[rev-vdW-DF2] NaTaI6 in C2/m: theoretical bandgap energy = 0.84 eV
[r2SCAN meta-GGA] VMnInF6 in P312, no. 149, -3.6% uniaxial strain along [11-20] (remark: doubtful: the cells may be in different spin or electronic states, so their differences needn't come from the stated change): strain energy E_s = -22.97 meV per atom
[HSEsol] MnAs in Pnma, no. 62: largest single-site spin moment (m_max) = 3.271 Bohr magnetons [expt.: MnAs (NiAs type, P63/mmc): ordered moment 3.5 μB (powder, for Mn, 130 K, magnetic form factor extrapolated to zero scattering vector, neutron diffraction)]
[WC] Fe4NbHf3 in P4/mmm, no. 123: formation energy = -0.29 eV per atom
[r2SCAN meta-GGA] YCsRb2F6 in Fm-3m, no. 225: formation energy = -3.49 eV per atom
[GGA-PBEsol] Bi8Te3 in R-3m, -1.5% biaxial strain in the (0001) plane, other dimensions held: strain energy E_s = 5.074 meV per atom, average in-plane stress (tensile positive) = -1.631 GPa
[r2SCAN meta-GGA] TaTiO4 in I-4m2, no. 119, +0.8% biaxial strain in the (001) plane: lattice constant a = 3.942 Å, lattice parameter c = 9.746 Å, mass per unit volume = 6.421 g cm⁻³, average nearest-neighbor distance ⟨d_NN⟩ = 1.995 Å, minimum first-shell coordination distance d_min of Ta = 1.978 Å, distance from tantalum to the furthest atom in its first coordination sphere = 2.005 Å
[GGA-PBEsol] Ca3Sc2O6 in I4/mmm, on the lattice of Ca3Ga2O6: theoretical lowest direct bandgap = 2.908 eV
[PET-OMat-S (machine-learned potential)] Sc8Sn4TeSe3 in R-3m: formation energy = -1.01 eV per atom
[DFT-LDA] Ba3SiO in Imma, no. 74: average volume per atom = 29.0 Å^3/atom
[r2SCAN meta-GGA] LaAsO4 in I41/amd, no. 141, on the lattice of LaVO4: bulk elastic modulus = 109 GPa
[TASK] Ta6W in C2/m: near-Fermi-level density of states (DOS, window half-width ≈ 0.2 eV) = 1.019 states/eV per atom
[PET-OMAD-S (machine-learned potential)] W13Ta3 in Amm2, no. 38, at 10 GPa: average volume per atom = 15.5 Å^3/atom
[GGA-PBEsol] Sr2NiO2Cl2 in I4/mmm, spins alternating (001) planes: average volume per atom = 17.0 Å^3/atom
[HSE06 hybrid DFT] Hg2Cd3SeTe4 in R3m, no. 160: theoretical bandgap energy = 0.64 eV
[SCAN+rVV10] TiLa2CaP4 in P2/m, no. 10 (remark: doubtful: it includes the strain energy of another functional's geometry): formation energy = -1.39 eV per atom
[LC-ωPBE] SrAg2F8 in I422: theoretical lowest direct bandgap = 9.579 eV, median of the optical transition energies = 17.91 eV
[r2SCAN meta-GGA] CrInCs2Cl6 in Fm-3m, no. 225 (remark: not the ground state): average electron effective mass = 0.43 mₑ
[GGA-PBEsol] Ti8W in I4/mmm, no. 139, on the lattice of WMo8: near-Fermi-level density of states (DOS, window half-width ≈ 0.2 eV) = 1.814 states/eV per atom
[rev-vdW-DF2] Rh3W in Pm-3m, no. 221: average volume per atom = 14.1 Å^3/atom [expt.: Rh3W (P63/mmc): volume 14.00 Å³/atom (diffraction)]
[r2SCAN meta-GGA] InNi2Pd in P4/mmm, no. 123: average volume per atom = 13.9 Å^3/atom
[GGA-PBEsol] WCdZnCaO6 in R3, no. 146: average electron effective mass = 1.48 mₑ
[vdW-DF-C09] MoNb2HfC4 in C2/m, no. 12, +0.75% uniaxial strain along [001]: average volume per atom = 11.2 Å^3/atom
[HSE06+D3] CdLiI3 in C2/m, no. 12, -1.6% uniaxial strain along [100]: distance from lithium to the furthest atom in its first coordination sphere = 3.080 Å
[GGA-PBEsol] Pb2SnTiO6 in P4mm: average electron effective mass = 0.49 mₑ
[GGA-PBEsol] SnLa2SrO6 in R-3, no. 148: bulk elastic modulus = 95 GPa
[r²SCAN+rVV10] GaScY6N8 in P2/m, no. 10: reciprocal of the direction-averaged inverse hole effective mass = 0.419 mₑ
[GGA-PBEsol] MnB2 in P6/mmm, no. 191: lattice constant a = 2.987 Å, lattice parameter c = 2.881 Å, mass per unit volume = 5.710 g cm⁻³, average nearest-neighbor distance ⟨d_NN⟩ = 1.899 Å, minimum first-shell coordination distance d_min of Mn = 2.247 Å, distance from manganese to the furthest atom in its first coordination sphere = 2.247 Å [expt.: a = 3.006, c = 3.037 Å (powder X-ray diffraction), density 5.34 g/cm³ (hexagonal, theoretical density from lattice)]
[DFT-LDA] InBa2P2 in Cmc21, no. 36, +1.5% biaxial strain in the (001) plane, other dimensions held (remark: doubtful): near-Fermi-level density of states (DOS, window half-width ≈ 0.2 eV) = 0.312 states/eV per atom
[HSEsol] PtP2 in Pa-3, no. 205, on the lattice of PtAs2: theoretical bandgap energy = 0.75 eV
[r2SCAN meta-GGA] CaTiPb2O6 in P4mm, -0.75% biaxial strain in the (001) plane: ε_zz (z normal to the (001) plane) = 1.815 %
[MVS] Ag2Pd9Cr in P4/mmm, no. 123, spins ferromagnetic (remark: doubtful): net spin moment = 0.29 μB/atom